{"formula": "rhombohedral MoWTaN3", "sg": "R3, no. 146", "case": "point defect Nb_W, under +0.75% of biaxial strain in the (0001) plane, 1 in 4", "xc": "DFT (PBEsol)", "density of states within about 0.4 eV of the Fermi level [states/eV per atom]": 0.464}
{"formula": "rock-salt HfN (001)", "sg": "Fm-3m, no. 225", "case": "13.6 Å film", "xc": "DFT (PBEsol)", "work function [eV]": 2.36, "measured": "HfN (Fm-3m): work function = 3.7 eV"}
{"formula": "γ-GaSe", "sg": "R3m, no. 160", "case": "two-dimensional crystal, 1 layer", "xc": "PBE+D3(BJ)", "energy of formation [eV per atom]": -0.50}
{"formula": "orthorhombic ordered Ta0.5Nb0.5N", "sg": "Cmc2_1, no. 36", "case": "point defect Hf_Ta, 1 in 8", "xc": "DFT (r2SCAN)", "lattice constant a [Å]": 5.762, "lattice constant b [Å]": 5.903, "lattice constant c [Å]": 5.117, "mean distance from the doped site to its 6 nearest neighbours [Å]": 2.264, "change in volume per atom [%]": 0.595}
{"formula": "ferroelectric TaLiO3 (11-20)", "sg": "R3c, no. 161", "case": "10.3 Å film", "xc": "PW91", "calculated band gap [eV]": 3.48, "measured": "bulk TaLiO3 (R3c): band gap = 4.8 eV (powder, UV-vis diffuse reflectance)"}
{"formula": "B11 AgZr", "case": "point defect Pd_Ag, 1 in 16", "xc": "r2SCAN+D3(BJ)-ATM", "density of states within about 0.4 eV of the Fermi level [states/eV per atom]": 0.520}
{"formula": "orthorhombic Ta5Si3", "sg": "Fmmm, no. 69", "xc": "DFT-LDA", "density of states within about 0.4 eV of the Fermi level [states/eV per atom]": 0.378}
{"formula": "orthorhombic CoFe2Mn (010)", "sg": "Imm2, no. 44", "case": "6.0 Å film", "xc": "DFT (PBE)", "density of states within about 0.2 eV of the Fermi level [states/eV per atom]": 1.294, "spin polarisation near the Fermi level [%]": -19.77, "largest spin moment on one atom [μB]": 3.208}
{"formula": "cubic CuAl3", "sg": "Pm-3m, no. 221", "xc": "EAM (force field)", "elastic Debye temperature [K]": 578.1}
{"formula": "ilmenite-type ZnSnO3", "sg": "R-3", "case": "(0001) surface, 4.8 Å film", "xc": "PBE+D3(BJ)", "calculated smallest direct gap [eV]": 2.436, "measured": "bulk ZnSnO3 (R-3): optical gap = 3.7 eV (at an unstated temperature, by optical absorption)"}
{"formula": "rhombohedral ordered Ga0.5Al0.375In0.125N", "sg": "R-3m, no. 166", "xc": "PET-OMat-S+D3(BJ) (machine-learned potential)", "elastic constant C44 [GPa]": 121.1, "highest zone-centre vibration of the computed cell [cm⁻¹]": 743.5, "energy of mixing from GaInN2 and GaAlN2 in the R-3m structure [meV/atom]": 68.17}
{"formula": "wurtzite CuCl", "sg": "P63mc", "case": "(10-10) surface, 13.2 Å film", "xc": "LDA+U", "electron affinity [eV]": 4.68}
{"formula": "trigonal NiMnSeTe", "sg": "P3m1, no. 156", "xc": "PET-OMat-S (machine-learned potential)", "bulk modulus [GPa]": 77}
{"formula": "CaMoO4", "sg": "I41/a", "case": "(001) surface, 5.5 Å film", "xc": "DFT (PBE)", "ionization potential [eV]": 7.07}
{"formula": "MoOs", "sg": "P-6m2", "xc": "DFT (PBE)", "density of states within about 0.2 eV of the Fermi level [states/eV per atom]": 0.828, "mean Fermi velocity [10⁵ m/s]": 4.989}
{"formula": "rock-salt InN", "case": "point defect H_i[0], 32-atom cell", "xc": "DFT (PBEsol)", "largest shift of a host atom [Å]": 0.234}